{"compound": "In2Ga2AsSb3", "space_group": "Amm2", "method": "DFT-PBEsol", "bulk modulus [GPa]": 49}
{"compound": "Nb6AlIn", "space_group": "Pm-3", "method": "SevenNet-0 (machine-learned potential)", "bulk modulus [GPa]": 154}
{"compound": "GaAlPSb", "space_group": "P3m1", "method": "DFT-PBEsol", "bulk modulus [GPa]": 62}
{"compound": "TaNbSe8", "space_group": "P422", "method": "PET-MAD-S 1.6 (machine-learned potential)", "bulk modulus [GPa]": 44}
{"compound": "L12 Ag3Au", "method": "PET-OMat-S (machine-learned potential)", "bulk modulus [GPa]": 97}
{"compound": "IrPtCu2Al8", "space_group": "P422", "method": "DFT-PBEsol", "bulk modulus [GPa]": 134}
{"compound": "Ta4VC5", "space_group": "Immm", "method": "PET-OMat-S (machine-learned potential)", "bulk modulus [GPa]": 306}
{"compound": "ScInN2", "space_group": "R-3m", "method": "DFT-PBE", "bulk modulus [GPa]": 179}
{"compound": "WGeSi", "space_group": "Cm", "method": "MACE-MPA-0 (machine-learned potential)", "bulk modulus [GPa]": 228}
{"compound": "ZrTiNb2B8", "space_group": "Cmmm", "method": "PET-OMat-S (machine-learned potential)", "bulk modulus [GPa]": 245}
{"compound": "Al2PbGeI2", "space_group": "P3m1", "method": "PBE+D3", "bulk modulus [GPa]": 27}
{"compound": "Ag", "space_group": "Fm-3m", "experiment": "bulk modulus 105 GPa (adiabatic)", "method": "DFT-PBEsol", "bulk modulus [GPa]": 120}
{"compound": "Ti3WCN", "space_group": "Imm2", "method": "PET-OMat-S (machine-learned potential)", "bulk modulus [GPa]": 186}
{"compound": "Cs4GaB3Se12", "space_group": "P1", "method": "SevenNet-0 (machine-learned potential)", "bulk modulus [GPa]": 10}
{"compound": "In3AlO6", "space_group": "R3", "method": "SevenNet-0 (machine-learned potential)", "bulk modulus [GPa]": 160}
{"compound": "In6AsP2Sb3", "space_group": "P31m", "method": "DFT-r2SCAN", "bulk modulus [GPa]": 51}
{"compound": "Ga6P3SbAs2", "space_group": "Pm", "method": "MACE-MPA-0 (machine-learned potential)", "bulk modulus [GPa]": 68}
{"compound": "CrAu3", "space_group": "Pm-3m", "method": "SevenNet-0 (machine-learned potential)", "bulk modulus [GPa]": 120}
{"compound": "Nb6AlIr", "space_group": "Pm-3", "method": "DFT-PBEsol", "bulk modulus [GPa]": 204}
{"compound": "Al8Te2Se3S3", "space_group": "P3m1", "method": "PET-OMat-S+D3(BJ) (machine-learned potential)", "bulk modulus [GPa]": 30}
{"compound": "Sn5Si7", "space_group": "Cm", "method": "DFT-PBEsol", "bulk modulus [GPa]": 65}
{"compound": "Sc4AsP3", "space_group": "Pm-3m", "method": "PET-OMat-S (machine-learned potential)", "bulk modulus [GPa]": 93}
{"compound": "In5PAs4", "space_group": "R3m", "method": "DFT-PBEsol", "bulk modulus [GPa]": 58}
{"compound": "cubic calcium titanium oxide", "space_group": "Pm-3m", "experiment": "CaTiO3 (Pnma): bulk modulus 171 GPa (high-pressure diffraction)", "method": "DFT-PBE", "bulk modulus [GPa]": 175}